wurtzite gallium(III) phosphide, +2% biaxial strain in (10-10), no Poisson relaxation / HSE06@PBE / calculated band gap 2.0 eV; vs measured: GaP (P63mc): band gap 2.19 eV (nanostructure, film, 10 K, photoluminescence excitation)
TaWSSe<sub>3</sub> (No. 156), -1.5% uniaxial deformation along [11-20] / PBE+D3(BJ) / density of states within about 0.2 eV of the Fermi level 0.439 states/eV per atom / energy relative to the unstrained cell 2.568 meV/atom / uniaxial stress, positive in tension -2.717 GPa
CoPd3 (Pm-3m) / PBE / calculated band gap 0.0 eV
Ga2PAs (P-4m2), +1% biaxial strain in the (100) plane, other dimensions held / MACE-MPA-0 (machine-learned potential) / energy relative to the unstrained cell 2.354 meV/atom / mean in-plane stress, positive in tension 1.661 GPa
MoCoSiGe (No. 25) / PBE / formation energy -0.1 eV per atom
ZnSiO<sub>3</sub> (zinc metasilicate) (No. 44), -1.2% equibiaxial strain in (100) / MACE-MPA-0 (machine-learned potential) / energy relative to the unstrained cell 3.486 meV/atom / mean in-plane stress, positive in tension -5.226 GPa
indium scandium oxide InScO<sub>3</sub> (No. 167) / r2SCAN+D3(BJ) / volume 12 Å³ per atom
Mg4TeSSe2 (Pm) / MACE-MPA-0 (machine-learned potential) / bulk modulus 44 GPa
alpha-gallium(III) nitride / PBE / volume 12 Å³ per atom; vs measured: volume 11.52 Å³/atom (diffraction)
CsPbF3 (I4/mcm) / PBE / calculated band gap 3.1 eV
barium scandium tantalum oxide Ba<sub>2</sub>ScTaO<sub>6</sub> (No. 123) / PBE / volume 14 Å³ per atom
rock-salt HfC (Fm-3m), +1.5% biaxial strain in the (110) plane / PBE / density 12.25 g/cm³ / mean distance to the nearest neighbour 2.337 Å / shortest distance from Hf to its first shell of neighbours 2.337 Å / longest distance from Hf to its first shell of neighbours 2.363 Å / strain normal to the (110) plane -0.741 %; vs measured: unstrained HfC (face-centred cubic, Fm-3m): density 12.7 g/cm³ (theoretical density)
B<sub>3</sub>Sb<sub>2</sub>As (No. 44) / SCAN (remark: doubtful: it includes the strain energy of another functional's geometry) / formation energy 0.2 eV per atom
Al<sub>2</sub>GaPAs<sub>2</sub> (No. 71), at 2 GPa / BLYP / density of states within about 0.2 eV of the Fermi level 0.388 states/eV per atom
GeSb<sub>2</sub>Se<sub>2</sub>Te<sub>2</sub>, nanosheet, -1% in-plane uniaxial strain perpendicular to the shortest lattice vector / LDA / energy relative to the unstrained cell 0.597 meV/atom / uniaxial stress, positive in tension -0.945 N/m
sodium yttrium iron oxide NaY<sub>2</sub>FeO<sub>6</sub> (No. 148), +3% uniaxial deformation along [0001] / PBEsol / volume 12 Å³ per atom